Y2CuGe6 (Amm2) / DFT-PBEsol / lattice constant a 4.043 Å / lattice constant b 3.984 Å / lattice constant c 21.17 Å / density 6.595 g/cm³ / mean distance to the nearest neighbour 2.538 Å / shortest distance between two atoms 2.302 Å; vs experiment: a = 4.107, b = 3.995, c = 20.937 Å (polycrystal, powder X-ray diffraction, on the paper's own axes)
rhombohedral Ba3Pt3Sr (R-3) / DFT (LDA) / density of states within about 0.4 eV of the Fermi level 0.487 states/eV per atom
monoclinic Cd2Hg3S3Se3Zn (Cm) / DFT-r2SCAN / onset of strong absorption (10 per μm) 2.090 eV / reflectance at 589 nm 25.59 % / refractive index at 589 nm 2.960 / extinction coefficient at 589 nm 0.480 / refractive index at 193 nm 1.817 / extinction coefficient at 193 nm 1.692
orthorhombic BaIrP (Cmce), (001) surface plane, film thickness 15.4 Å / DFT-HSE06 (remark: doubtful: it includes the strain energy of another functional's geometry) / surface energy 1.46 J/m2
monoclinic Co4Ni (C2/m), (100) surface plane, film thickness 7.1 Å / MACE-MPA-0 (machine-learned potential) / surface energy 2.49 J/m2
monoclinic N5Zr6 (C2/m) / DFT-PBEsol / density of states within about 0.4 eV of the Fermi level 0.363 states/eV per atom
tetragonal InN3ScY (P4/nmm), (100) surface plane, film thickness 9.9 Å / DFT-r2SCAN / theoretical band gap 0.77 eV
orthorhombic Mg2SSe (Pmmn) / TPSS / theoretical smallest direct gap 2.297 eV
tetragonal Cr5Rh (P4/mmm) / DFT-r2SCAN (remark: doubtful) / density of states within about 0.4 eV of the Fermi level 0.641 states/eV per atom / spin polarisation near the Fermi level 73.55 % / largest spin moment on one atom 2.723 μB
tavorite FFeLiO4S / PBEsol+DMFT / largest lasting moment of a d shell in the paramagnet 3.887 μB / largest instantaneous moment of a d shell 3.901 μB
Mg4NbRh5 (P4/mmm), Zr substituting for Nb, 1 in 4 / HSE12 / density of states within about 0.4 eV of the Fermi level 0.297 states/eV per atom
orthorhombic Co2Cu5Pt (Cmmm), manganese-for-cobalt substitution (Mn(Co)) (next to 2 Co and 10 Cu), substitution level 1/8 / HSEsol / density of states within about 0.4 eV of the Fermi level 0.249 states/eV per atom / spin polarisation near the Fermi level -16.27 % / net spin moment of the cell 18.88 μB / largest spin moment on one atom 4.258 μB
monoclinic Cu3Ni2Pt (Cm), (010) surface plane, film thickness 7.8 Å / HSE03 / theoretical band gap 0.00 eV
V5Cu (C2/m), Ag substituting for Cu, 1 in 4 / DFT-HSE06 / density of states within about 0.4 eV of the Fermi level 0.685 states/eV per atom
trigonal C3Si5 (P3m1), (11-20) surface plane, film thickness 4.8 Å / DFT-HSE06 (remark: doubtful) / electron affinity 4.48 eV
LaZr2CrN4 (P21/m), neutral Cr vacancy, 32-atom cell / DFT-HSE06 / density of states within about 0.4 eV of the Fermi level 0.278 states/eV per atom